Simulation summary

According to r²SCANh, sulvanite-type Cu<sub>3</sub>TaS<sub>4</sub> has a theoretical smallest direct band-gap energy E<sub>g</sub>,dir of 3.26 eV, a density of 4.97 g/cm^3 and a formation energy ΔE<sub>cp</sub> relative to the most competing phases of -76 meV atom⁻¹. According to r2SCAN, the Na-Li-In-Sn compound NaLi<sub>2</sub>In<sub>3</sub>Sn<sub>3</sub> (space group Imm2) has a V/N of 26.4 A^3/atom. At the r²SCAN+U level, the rubidium manganese bromide Rb<sub>2</sub>MnBr<sub>5</sub> (space group P4/mmm) shows a maximum on-site magnetic moment of 2.01 μ_B and a saturation magnetization of 0.08 T. According to PBE, the sodium platinum sulfide Na<sub>2</sub>PtS<sub>3</sub> (space group C2/m) has a density of 4.73 g/cm^3, a formation energy ΔE<sub>cp</sub> relative to the most competing phases of 11 meV atom⁻¹ and an atomisation energy per atom of 3.55 eV/atom. At the r2SCAN level, the Li-Ir-Cu-Zn compound Li<sub>2</sub>IrCuZn<sub>2</sub> (space group P3m1) shows a bulk modulus of 97 GPa. According to r²SCAN+rVV10, the rubidium palladium telluride RbPd<sub>2</sub>Te<sub>2</sub> (space group I4/mmm) has a ΔE<sub>f</sub> of -0.56 eV/atom. According to HSE06, the lithium lead fluoride Li<sub>2</sub>PbF<sub>6</sub> (space group R-3) has a theoretical bandgap of 5.28 eV. According to r2SCAN, the calcium lanthanum nickel oxide CaLa<sub>3</sub>Ni<sub>4</sub>O<sub>12</sub> (space group P-42m) has a V/N of 10.9 A^3/atom. When RbZn2(BO3)Cl2 (R32) is measured, the optical gap is 6.25 eV (UV absorption edge). At the r2SCAN level, RbZn2(BO3)Cl2 (space group R32) shows a theoretical bandgap of 4.37 eV. According to r2SCAN, the tungsten oxide WO<sub>3</sub> (space group P2<sub>1</sub>/c) has a bulk modulus of 47 GPa. At the r2SCAN level, the lithium phosphide Li<sub>7</sub>P<sub>5</sub> (space group I-42m) shows a density of 1.75 g/cm^3, a formation energy ΔE<sub>cp</sub> relative to the most competing phases of 20 meV atom⁻¹ and an atomisation energy per atom of 2.99 eV/atom. According to r²SCAN+U, the copper nickel aluminum oxide Cu<sub>2</sub>NiAlO<sub>4</sub> (space group P2/m) has a V/N of 10.3 A^3/atom. According to HSE06, the potassium telluride K<sub>2</sub>Te<sub>3</sub> (space group Pmmn) has a theoretical bandgap of 1.26 eV. At the r2SCAN level, Mn2YGe2 (space group I4/mmm) shows a Young modulus of 130 GPa. When CdS (F-43m) is measured, the volume is 24.81 Å³/atom (diffraction). At the r²SCAN+rVV10 level, zinc-blende CdS (ISPIN = 1) shows a V/N of 25.0 A^3/atom. According to r2SCAN, CsAgBr3 (space group P63/mmc) has a net spin moment of 0.00 μB/atom.